First-principles data

DFT-PBE predicts that ZrTi2MoSi8 (C222) (-2.4% uniaxial strain along [001]) has a longest Zr–neighbour distance in the first coordination sphere of 2.867 angstrom and an average transverse strain of 0.405 %.
DFT-r2SCAN predicts that Au2InSb3 (P3m1) has a formation energy of 0.00 eV per atom.
DFT-PBE gives Sc5AlN6 (C2/m) (-2% biaxial strain in the (001) plane) a mean atomic volume of 10.7 Å³/atom.
DFT-r2SCAN gives Pb2ZrSnO6 (Pmm2) (on the lattice of Pb2TiSnO6) an electron band mass of 0.33 mₑ.
HSE06@PBE predicts that a two-dimensional crystal of ordered Hf0.5Zr0.5S2 (uniaxial Δa/a_0 = +3.6%, with a the shortest lattice vector) has an ionization energy of 6.99 eV.
Experiment gives unstrained SiO2 (quartz, P3121) a band gap of 9.0 eV (approximate). DFT-HSE06 gives low quartz (SiO2) (under uniaxial strain of -3% in the [1-100] direction) a calculated E_gap of 7.64 eV.
DFT-PBEsol predicts that Cd4Sc (I4/m) has a formation energy of -0.13 eV per atom.
DFT-PBE predicts that CrLuO3 (R-3) (at the lattice parameters of LaCrO3) has a magnetic moment of 0.00 μB per atom.
DFT (LDA) predicts that AlBN2 (Pmm2) has a calculated E_gap of 2.40 eV.
PET-MAD-S 1.6 (machine-learned potential) gives BiLi2PF12 (P-1) (remark: without LO-TO splitting) an ω_max(Γ) of 849 1/cm.
PET-OMat-S+D3(BJ) (machine-learned potential) gives ordered MoS0.25Se0.75Te (P3m1) ((0001)-plane biaxial strain: -1.6%) a mean atomic volume of 21.1 Å³/atom.
DFT (LDA) gives MnO (I-4m2) (-0.75% biaxial strain in the (001) plane) a (001) out-of-plane strain of 1.213 %.
DFT-PBE predicts that PbFCl (P6_3/mmc) (remark: without LO-TO splitting) has an ω_max(Γ) of 237 1/cm.
DFT (LDA) gives ordered Si2.5Ge0.5C2 (Imm2) a D(E) averaged from about 0.2 eV below to about 0.2 eV above E_F of 0.078 states/eV per atom.
DFT-PBE gives PbPdK2O4 (I-4m2) (remark: without LO-TO splitting) an ω_max(Γ) of 456 1/cm.
DFT-PBE gives AlY6N7 (C2/m) a B_0 of 158 GPa.
DFT-r2SCAN gives Ru5Nb3WTi (Pm) a D(E) averaged from about 0.2 eV below to about 0.2 eV above E_F of 0.581 states/eV per atom.
PBE+D3(BJ) predicts that ordered W0.5Mo0.5S0.75Se1.25 (P3m1) (pressure: 2 GPa) has a relative volume variation of -3.334 %.
DFT-PBEsol predicts that MnCs2F6 (Fm-3m) (remark: doubtful) has an electron band mass of 8.33 mₑ.
rev-vdW-DF2 predicts that SbTaS4 (P-6m2) has a D(E) averaged from about 0.2 eV below to about 0.2 eV above E_F of 0.585 states/eV per atom.
MACE-MPA-0 (machine-learned potential) gives Cd4As2S (P3m1) a mean atomic volume of 30.6 Å³/atom.
PET-OMAD-S (machine-learned potential) predicts that ordered Si0.375Ge0.625 (Cm) has a formation energy of 0.02 eV per atom.
MS2 predicts that ordered Sn0.5Si1.5Ge3Pb (P31m) ((0001)-plane biaxial strain: -1.6%) has an E_strain of 6.080 meV atom⁻¹ and an average of the two in-plane principal stresses (tension taken as positive) of -2.374 GPa.
DFT-r2SCAN predicts that La2MgSiO6 (P4/mmm) (remark: doubtful) has a directionally averaged hole effective mass (harmonic mean) of 1.431 mₑ.
revPBE predicts that a sheet of BiPSeTe2 has an electron band mass of 0.09 mₑ.
PBE0@PBE gives Hf2LaKO6 (Pmm2) a calculated min. direct gap of 6.628 eV.
Measurements on unstrained YAl2 (Fd-3m) find a band gap of 0 eV (a metal, no gap). DFT-PBEsol gives YAl2 (Fd-3m) (+0.5% biaxial strain in the (001) plane) a calculated E_gap of 0.00 eV.
DFT-PBEsol gives BiSbSe3 (R3m) (pressure: 8 GPa) a cell parameter a of 3.896 angstrom, a unit-cell edge length c of 26.34 angstrom, a ρ of 8.167 g/cc, an average nearest-neighbor distance ⟨d_NN⟩ of 2.781 angstrom and an average distance from the Se site to its 6 nearest neighbors of 2.785 angstrom.
PBE0@PBE gives ordered Sn0.5Si0.5O2 (Cmmm) ((001)-plane biaxial strain: +0.5%) a calculated E_gap of 4.67 eV.
MACE-MPA-0 (machine-learned potential) predicts that AlIn5P4As2 (P3m1) ((0001)-plane biaxial strain: -2%) has a mean atomic volume of 25.8 Å³/atom.
SevenNet-l3i5 (machine-learned potential) predicts that CuZn5O6 (P3m1) has a B_0 of 126 GPa.
In the lab, unstrained Mg2Ni (P6222) shows a volume of 17.17 Å³/atom (diffraction). DFT-PBEsol predicts that hexagonal Mg2Ni (P6222) (-1% biaxial strain in the (11-20) plane) has a mean atomic volume of 16.4 Å³/atom.